First-principles data

r²SCAN+U predicts that Co2MnWO6 (R3) has an enthalpy of formation of -1.80 eV per atom. r²SCAN+U predicts that Fe4KRbO8 (P312, No. 149) has a maximum local moment m_max of 3.41 Bohr magnetons, a saturation magnetization of 0.00 T and a FM stabilisation energy against the most favourable competing order of -171 meV per magnetic atom. r²SCAN+rVV10 predicts that perovskite potassium copper fluoride (I4/mcm, No. 140) has a maximum local moment m_max of 0.73 Bohr magnetons, a saturation magnetization of 0.00 T and a FM stabilisation energy against the most favourable competing order of -51 meV per magnetic atom. As measured, KCuF3 (I4/mcm) has an ordered moment of 0.48 μB (polytype a, for Cu). r²SCAN predicts that NpAlBaN3 (Cmcm, No. 63) has a density of 7.11 g/cm³, an energy relative to the most stable decomposition products of 95 meV/atom and a cohesive energy of the solid of 5.35 eV per atom. r²SCAN linear response, mean field gives TcRuBiO6 (P-31c, No. 163) (transition: Curie) a Curie temperature TC in the mean-field approximation (linear-response method) of 619 K. HSEsol gives vacancy-ordered double perovskite rubidium hexaiodoplatinate an enthalpy of formation of -0.90 eV per atom. r²SCAN predicts that NaIrGe4 (I4/mcm) (no spin) has an atomic volume of 20.3 Å3/atom. r²SCAN+rVV10 predicts that HfI3 (hafnium triiodide) (P63/mcm, No. 193) has an atomic volume of 37.1 Å3/atom. r²SCAN predicts that VCa2SbO6 (P21, No. 4) (without spin polarization) has a computed VBM–CBM gap of 2.97 eV. HSEsol gives Li5Te2Br (R3m, No. 160) an atomic volume of 23.1 Å3/atom. HSE predicts that MgP2N4 (I-4, No. 82) has a computed VBM–CBM gap of 5.45 eV. r²SCAN gives K2PtC2 (P63/mmc) a shear modulus G of 18 GPa and an E of 47 GPa. GGA-PBEsol gives V4LiS8 (P63/mmc, No. 194) a net magnetic moment μ of 0.00 μB per atom. r²SCAN+U predicts that Fe8Co3O16 (P2, No. 3) has a density of 5.01 g/cm³ and an energy relative to the most stable decomposition products of 68 meV/atom. r²SCAN+rVV10 predicts that TiTaTe4 (P2/c) has an enthalpy of formation of -0.61 eV per atom. r²SCAN+rVV10 predicts that UAgCsS3 (Cmcm, No. 63) has an atomic volume of 27.2 Å3/atom. Experimentally, UAgCsS3 (Cmcm) has a volume of 27.21 Å³/atom (153 K, diffraction). r²SCAN gives Sc2W3O12 (scandium tungstate) (R32, No. 155) a density of 4.35 g/cm³, an energy relative to the most stable decomposition products of 25 meV/atom and a cohesive energy of the solid of 6.66 eV per atom. When Sc2W3O12 (Pbcn) is measured, the density is 4.49 g/cm³. GGA-PBE predicts that Os2TaTi (Cmmm, No. 65) has an enthalpy of formation of -0.49 eV per atom. r²SCAN gives MnTi4N2 (I4/mmm, No. 139) a net magnetic moment μ of 0.00 μB per atom. r²SCAN gives Cs3MgCl5 (I4/mcm) a net magnetic moment μ of 0.00 μB per atom. r²SCAN predicts that Co2Lu3LiC3 (Cccm, No. 66) has a density of 8.68 g/cm³, an energy relative to the most stable decomposition products of 90 meV/atom, a cohesive energy of the solid of 5.49 eV per atom and a total density of states (TDOS) at EF of 0.35 per eV per atom. HSE06 under pressure (with r²SCAN+rVV10's cells and pressures) predicts that Cs5S2Cl (P21/c) has a dE_g/d ln V of the lowest direct gap (HSE06) of -3.71 eV. rev-vdW-DF2 predicts that Ta2TeSe3 (R3m, No. 160) (remark: the magnetic order is undecided) has a net magnetic moment μ of 0.04 μB per atom. r²SCAN+U+rVV10 predicts that CoCsO2 (I-42d, No. 122) has a density of 5.31 g/cm³ and an energy relative to the most stable decomposition products of 16 meV/atom. GGA-PBEsol gives triclinic CuWO4 (P-1) a W (frontier d band) of 1.50 eV, a maximum hopping amplitude t_max of the frontier d bands of 0.161 eV, a number of dimensions spanned by the strong hopping paths of 2 and an energy spread of the frontier d-orbital levels of 0.63 eV. r²SCAN+rVV10 gives FeWO4Cl (P4/nmm) a net magnetic moment μ of 0.00 μB per atom. GGA-PBE predicts that Ti2Ta (I4/mmm) has an enthalpy of formation of 0.09 eV per atom. r²SCAN+U gives Co3Li3Te2O12 (P-1, No. 2) (remark: the magnetic order is undecided) a maximum local moment m_max of 3.05 Bohr magnetons, a saturation magnetization of 0.24 T and a FM stabilisation energy against the most favourable competing order of 0.0 meV per magnetic atom. r²SCAN predicts that Mg2MnH7 (Imm2) has an enthalpy of formation of -0.18 eV per atom. r²SCAN+rVV10 gives YAgTe2 (P-421m, No. 113) an atomic volume of 29.3 Å3/atom. HSEsol gives RhCuK2Cl6 (P4/mnc, No. 128) a net magnetic moment μ of 0.00 μB per atom. r²SCAN predicts that IrCo3 (P63/mmc, No. 194) has an enthalpy of formation of 0.02 eV per atom.